Simulation summary

Formula	Symmetry	Case	Theory	Remark	Result	experimental value
szomolnokite (FeSO4·H2O)	C2/c	-	revPBE	-	theoretical least direct gap 0.63 eV	-
ZnTe	F-43m, #216	-	HSE06	-	lattice constant a 6.150 Å	a = 6.07 Å (zinc blende)
NaCl-type YbP	-	-	BLYP	-	lattice constant a 5.732 Å	a = 5.551 Å (diffraction)
MnSiO3 clinopyroxene	-	-	HSE06	-	formation energy -2.56 eV per atom	MnSiO3 (P-1): formation enthalpy = -315.7 kcal/mol (298 K, crystalline)
tetragonal KHF2	-	-	B3LYP	-	theoretical band gap 9.31 eV	-
cubanite (CuFe2S3)	-	-	BLYP	-	spin moment of Fe 2.86 μB	ordered moment = 3.2 μB (orthorhombic cubanite, single crystal, for Fe, neutron diffraction)
TiOBr	Pmmn, #59	-	BLYP	it relaxed far from the starting structure	volume 34.1 Å³ per atom	volume = 18.77 Å³/atom (diffraction)
NiTa2O6	P42/mnm, #136	using the r2SCAN+U-optimized structure	B3LYP	-	theoretical least direct gap 4.80 eV	-
empressite (AgTe)	-	structure from r2SCAN with the rVV10 vdW correction	LC-ωPBE	-	theoretical least direct gap 4.81 eV	band gap = 0.73 eV (orthorhombic)
AlB2-type TiB2	P6/mmm, #191	-	PBE0	-	lattice constant a 3.012 Å; lattice constant c 3.200 Å	a = 3.03, c = 3.22 Å (hexagonal)
Bi4Si3O12	I-43d	-	MS2	-	bulk modulus 64 GPa	-
γ-CuI	F-43m, #216	structure from r2SCAN with the rVV10 vdW correction	GLLB-SC	-	theoretical band gap 2.68 eV	band gap = 3.1 eV (γ, direct)
CaV2O6	C2/m, #12	-	optB86b-vdW	-	volume 13.8 Å³ per atom	-
rock-salt VO	Fm-3m	on the r2SCAN+U structure	PBE0	-	theoretical least direct gap 4.40 eV	-
yttrium aluminum garnet (Y3Al5O12)	-	-	HSEsol	-	elastic constant C33 349 GPa; elastic constant C44 117 GPa; elastic constant C66 117 GPa	C44 = 115 GPa (ultrasonic velocities)
Bi2MnTe4	R-3m, #166	-	HSE06	-	formation energy -0.38 eV per atom	-
Li2SO4·H2O	P21, #4	-	PBE	-	electronic permittivity 2.22	-
orthorhombic perovskite SmFeO3	-	-	PBEsol	4f moments left out	spin moment of Fe 3.46 μB	ordered moment = 3.692 μB (single crystal, for Fe, single-crystal neutron diffraction at 300 K)
HgTe	F-43m	-	HSE06	-	TO phonon at Γ 104 cm⁻¹	zone-centre TO phonon = 118 cm⁻¹ (300 K)
Sn2P2Se6	P21/c, #14	-	r²SCAN	-	lattice constant a 6.893 Å; lattice constant b 7.860 Å; lattice constant c 12.044 Å; cell angle β 124.32 degrees	a = 6.81, b = 7.679, c = 11.706 Å (diffraction structure determination, on the paper's own axes)
chalcopyrite CuFeS2	-	-	r²SCAN+D3	D3 may have made this false; without LO-TO splitting	highest zone-center phonon frequency 371 cm⁻¹	-
HfGeO4	I41/a	-	LAK	-	volume 10.6 Å³ per atom	volume = 10.34 Å³/atom (diffraction)
CaMn2O4	Pbcm	-	PBE+D3	-	lattice constant a 3.185 Å; lattice constant b 9.918 Å; lattice constant c 9.666 Å	a = 3.158, b = 9.992, c = 9.674 Å (orthorhombic postspinel, 300 K, Pbcm setting, powder XRD, on the paper's own axes)
CsCeCdSe3	Cmcm	-	HSE06+D3	-	volume 31.4 Å³ per atom	volume = 32.91 Å³/atom (153 K, diffraction)